DFT results

According to Stillinger-Weber (force field), HgZnSeTe (space group R3m, no. 160) (ε_biax = -2% in the (101̄0) plane) has an atomic volume of 27 Å³ per atom.

At the PBE level, NbGe2 (space group I4/mmm) shows an atomic volume of 17 Å³ per atom.

At the PBE+D3(BJ) level, WSTe (space group R3m, no. 160) shows an atomic volume of 21 Å³ per atom.

According to SevenNet-l3i5 (machine-learned potential), HfZrN₂ (space group P4/mmm, no. 123) (ε_biax = +1% in the (001) plane) has an atomic volume of 12 Å³ per atom.

At the PBE level, Pb3SnSe4 (space group P4/mmm) shows an atomic volume of 29 Å³ per atom.

When HfCl4 (P2/c) is measured, the volume is 27.35 Å³/atom (diffraction). According to SevenNet-0+D3(BJ) (machine-learned potential), hafnium tetrachloride (space group P2/c, no. 13) has an atomic volume of 27 Å³ per atom.

According to r2SCAN, TiNbC2 (space group R-3m) has an atomic volume of 11 Å³ per atom.

At the PET-OMAD-S (machine-learned potential) level, Ga₆P₅As (space group P3m1, no. 156) shows an atomic volume of 21 Å³ per atom.